Calculated properties

We ran HSEsol on sulvanite copper niobium selenide and found that its formation energy is -0.65 eV per atom.
We ran HSE06 on triclinic zinc molybdate and found that its formation energy is -1.84 eV per atom. As measured, ZnMoO4 (P-1) has a formation enthalpy of -1139.7 kJ/mol.
When MnFe5 (space group Amm2) is calculated with r2SCAN, the formation energy is 0.15 eV per atom.
We ran r2SCAN+rVV10 on YSc2Te (space group Cmcm) and found that its formation energy is -0.75 eV per atom.
We ran r2SCAN+rVV10 on Ag8Se (space group I4/mmm) and found that its formation energy is 0.00 eV per atom.
We ran r2SCAN on Mg2Ge2Sb3P (space group C2) and found that its formation energy is -0.19 eV per atom.
We ran r2SCAN on ZnInAlS4 (space group I-4) and found that its formation energy is -1.01 eV per atom.
We ran HSE06+D3 on Ag2GaAlTe4 (space group I-4) and found that its formation energy is -0.35 eV per atom.
When TaBe2B2 (space group I4/mmm) is calculated with r2SCAN, the formation energy is -0.42 eV per atom.
When PbTbCuSe3 (space group Pnma) is calculated with r2SCAN, the formation energy is -1.19 eV per atom.
We ran r2SCAN on Ba2ZnTeO6 (space group C2/m) and found that its formation energy is -2.21 eV per atom.
When AgIn2PSe2 (space group I-4m2) is calculated with r2SCAN+rVV10, the formation energy is -0.44 eV per atom.
We ran r2SCAN on Mn3Co3Ga2 (space group P-4m2) and found that its formation energy is -0.25 eV per atom.
When ThAl2 (space group P6/mmm) is calculated with r2SCAN, the formation energy is -0.50 eV per atom. In experiments on ThAl2 (P6/mmm), the formation enthalpy is -140 kJ/mol (298 K, direct synthesis calorimetry).
When Gd3ONSe2 (space group C2/m) is calculated with r2SCAN, the formation energy is -2.51 eV per atom.
We ran r2SCAN on Ru3SnC (space group Pm-3m) and found that its formation energy is 0.06 eV per atom.